First-principles data

Task: estimate the PET-MAD-S 1.6+D3(BJ) (machine-learned potential) result for triclinic P4SeS (space group P-1).
Answer: mean atomic volume 20.1 Å³/atom

Task: estimate the PBEsol result for TiNbMoSi (space group P4mm) (on the lattice of TiNbMoGa).
Answer: in-plane ρλ product 10.29 10⁻¹⁶ Ω m² and ρ_0λ along c 13.15 10⁻¹⁶ Ω m²

Q: What does LDA give for cubic Hf4Au4InGa3 intermetallic (space group P-43m) (remark: doubtful: it includes the strain energy of another functional's geometry)?
A: The mixing energy relative to HfAuIn and HfAuGa in the F-43m structure is 7.926 meV atom⁻¹.

Q: What does r²SCAN give for rhombohedral cadmium magnesium sulfide (CdMg3S4) (space group R-3m) (remark: without LO-TO splitting)?
A: The top zone-centre optical mode is 383 cm-1.

Task: estimate the HSE06 result for tetragonal silver magnesium gallium sulfide (AgMg2GaS4) (space group I-42m).
Answer: theoretical E_g (direct) 3.350 eV

Task: estimate the PET-OMat-S (machine-learned potential) result for rhombohedral Sc2SbS (space group R-3m).
Answer: frequency of the lowest Γ-point optical mode (negative values denote imaginary frequencies) 158.6 cm-1

Task: estimate the r²SCAN result for monoclinic Cs2WO2S2 (space group C2/c) (-2.25% biaxial strain in the (001) plane, other dimensions held).
Answer: static dielectric constant κ 5.6

Q: What does HSE06 give for monoclinic InAl3Ga3P4Sb3 (space group Cm)?
A: The shortest Ga–X distance (X in the first shell) is 2.375 Å and the longest Ga–X distance (X = first-shell neighbor) is 2.654 Å.

Task: estimate the HSE06 result for KYSe2 (space group R3m).
Answer: theoretical E_g (direct) 3.779 eV

Q: What does SCAN+rVV10 give for cubic zirconium niobium carbide (ZrNb3C4) (space group Pm-3m)?
A: The DOS near E_F (about ±0.2 eV) is 0.310 states/eV per atom.

Q: What does r²SCAN give for monoclinic tantalum selenide (Ta2Se3) (space group P2_1/m) (+2.4% biaxial strain in the (100) plane)?
A: The a is 6.590 Å, the b is 3.508 Å, the unit-cell parameter c is 9.494 Å, the ρ_calc is 9.424 g/cm³, the average nearest-neighbour interatomic distance is 2.580 Å and the shortest Ta–X distance (X in the first shell) is 2.515 Å.
When Ta2Se3 (P21/m) is measured, a = 6.495, b = 3.408, c = 9.206 Å (cell quoted from ICSD 42982, on the paper's own axes). When unstrained Ta2Se3 (Mo2S3 type, P21/m) is measured, the density is 10.04 g/cm³ (X-ray density, X-ray diffraction).

Q: What does SOGGA give for Ba2Br5 (space group Ibam)?
A: The mean atomic volume is 30.8 Å³/atom.

Q: What does PET-OMAD-S (machine-learned potential) give for tetragonal VPd2Cu intermetallic (space group P4/mmm)?
A: The Hill shear modulus is 76.47 GPa, the VRH Young's modulus is 202.1 GPa, the c11 is 302.2 GPa, the c12 is 101.4 GPa, the c13 is 162.3 GPa and the c33 is 241.3 GPa.

Q: What does BEEF-vdW give for monoclinic potassium chloride (KCl2) (space group C2/m)?
A: The frequency of the lowest Γ-point optical mode (negative values denote imaginary frequencies) is 40.06 cm-1.

Task: estimate the PBEsol result for orthorhombic vanadium tantalum phosphide (VTaP2) (space group Pmc2_1).
Answer: DOS near E_F (about ±0.2 eV) 0.383 states/eV per atom, Hill shear modulus 121.2 GPa, VRH Young's modulus 295.9 GPa, ν_H 0.221, v_L (polycrystal) 6.303 km/s and transverse wave speed c_T in a polycrystalline solid 3.774 km/s

Task: estimate the r²SCAN result for tetragonal HfTiGe2O8 (space group I-4) (remark: without LO-TO splitting).
Answer: top zone-centre optical mode 809 cm-1

Q: What does PBEsol give for Sc6Sn2SiTe3 (space group C2/m) (at 0.5 GPa)?
A: The DOS near E_F (about ±0.4 eV) is 0.344 states/eV per atom.

Q: What does PBEsol give for orthorhombic MgDy2Co2 intermetallic (space group Immm) (at 1.5 GPa)?
A: The mean atomic volume is 18.2 Å³/atom.

Task: estimate the PBEsol result for monoclinic Ba2CdB2O6 (space group C2/m) (+3% uniaxial strain along [010]).
Answer: theoretical E_g (direct) 3.316 eV

Q: What does PET-OMat-S (machine-learned potential) give for monoclinic Ca2Os2Si2C (space group C2/m)?
A: The Hill shear modulus is 59.03 GPa, the VRH Young's modulus is 148.6 GPa, the Γ-point frequency of the computational cell's topmost phonon branch is 898.3 cm-1, the ν_H is 0.258, the v_L (polycrystal) is 5.038 km/s and the transverse wave speed c_T in a polycrystalline solid is 2.877 km/s.

Q: What does HSE06 give for cubic titanium ruthenium carbide (TiRu3C) (space group Pm-3m)?
A: The mean atomic volume is 12.5 Å³/atom.

Q: What does r2SCAN+D3(BJ) give for trigonal beryllium sulfide (BeS) (space group P-3m1)?
A: The energy difference ΔE with respect to the wurtzite phase is 128.7 meV atom⁻¹.

Task: estimate the HSE06 result for trigonal beryllium zinc selenide (BeZnSe2) (space group P3m1) (-4.5% uniaxial strain along [0001], other dimensions held).
Answer: theoretical band gap 3.65 eV

Q: What does r²SCAN give for tetragonal Zr4CN2 (space group I4/mmm)?
A: The electron-phonon resistivity at 300 K is 42.7 μΩ·cm.